First-principles data

OFR2 predicts that Y2N3 (P-3m1, no. 164) has an atomic volume of 14.1 Å^3/atom.
GGA-PBEsol predicts that GaAgSO (P1, no. 1) (P1 ordering, 55% unlike pairs) (remark: doubtful: a label or description may not fit the structure that was computed) has an atomic volume of 16.7 Å^3/atom.
SevenNet-l3i5 (machine-learned potential) gives IrMo2O6 (P-3m1, no. 164) (remark: not the ground state; doubtful: it relaxed to a cell whose proportions differ from the given one's by over 8%) an atomic volume of 10.7 Å^3/atom.
r2SCAN meta-GGA gives InS (Pnnm, no. 58) (uniaxially strained by +1% along [001]) an atomic volume of 24.9 Å^3/atom. Experiment gives unstrained InS (Pnnm) a volume of 23.29 Å³/atom (diffraction).
GGA-PBEsol predicts that Y3Sc2GaN6 (Pmm2) has an atomic volume of 12.5 Å^3/atom.
r²SCAN+SOC predicts that AlIr6Sc5 (Immm, no. 71) has an atomic volume of 16.0 Å^3/atom.
PET-MAD-S 1.6 (machine-learned potential) predicts that AlCuBr4 (I-4, no. 82) has an atomic volume of 29.5 Å^3/atom. Experiment gives AlCuBr4 (P-42c) a volume of 29.04 Å³/atom (293 K, diffraction).
GGA-PBEsol predicts that Hf2ZrWNi2Si6 (Cm) has an atomic volume of 15.1 Å^3/atom.
r2SCAN meta-GGA gives Zr2C3 (Cmcm) an atomic volume of 11.9 Å^3/atom.
PET-MAD-S 1.6+D3(BJ) (machine-learned potential) gives Bi3SbSe2Te4 (Pm, no. 6) (ε_biax = -1% in the (010) plane) an atomic volume of 31.7 Å^3/atom.
PET-OMat-S (machine-learned potential) gives Ga2Pt4TaSc (P-6m2, no. 187) (at 6 gigapascals) an atomic volume of 16.5 Å^3/atom.
GGA-PBEsol predicts that Ag5Ge (C2/m, no. 12) has an atomic volume of 16.7 Å^3/atom.
r2SCAN meta-GGA gives Cd3S2Te (Cm) (+1.5% biaxial strain in the (001) plane) an atomic volume of 28.9 Å^3/atom.
GGA-PBEsol predicts that M'-YTaO4 (P2/c) has an atomic volume of 12.1 Å^3/atom. Experimentally, it has a volume of 12.21 Å³/atom (diffraction).
SevenNet-l3i5 (machine-learned potential) gives Ni4MnY2As3 (P-4m2, no. 115) an atomic volume of 15.8 Å^3/atom.
SevenNet-l3i5 (machine-learned potential) predicts that NaLaSeSO8 (P3m1, no. 156) has an atomic volume of 15.8 Å^3/atom.
HSE06 hybrid DFT gives In2Pd5Mg (I4/mmm, no. 139) an atomic volume of 16.5 Å^3/atom.
r2SCAN meta-GGA gives Ti3Te4 (C2/m, no. 12) an atomic volume of 24.3 Å^3/atom.
GGA-PBEsol predicts that NiSrGe2 (Cmcm, no. 63) (ε_biax = +2.4% in the (010) plane) has an atomic volume of 19.8 Å^3/atom.
OFR2 predicts that Cd6SrAs2 (P4/mmm, no. 123) (at 3 gigapascals) has an atomic volume of 21.6 Å^3/atom.
PET-OMat-S (machine-learned potential) gives ScRhCoSi2 (C2) (-1% uniaxial strain along [100]) an atomic volume of 14.6 Å^3/atom.
vdW-DF-C09 gives TiCdO3 (I4/mcm, no. 140) an atomic volume of 11.0 Å^3/atom. Measurements on TiCdO3 (Pna21) find a volume of 11.03 Å³/atom (diffraction).
r²SCAN+D3(BJ) predicts that KHI2 (R-3m, no. 166) has an atomic volume of 43.9 Å^3/atom.
r²SCAN+rVV10 gives AgTi3 (Pm-3m, no. 221) an atomic volume of 16.8 Å^3/atom. As measured, AgTi3 (P4/mmm) has a volume of 17.31 Å³/atom (diffraction).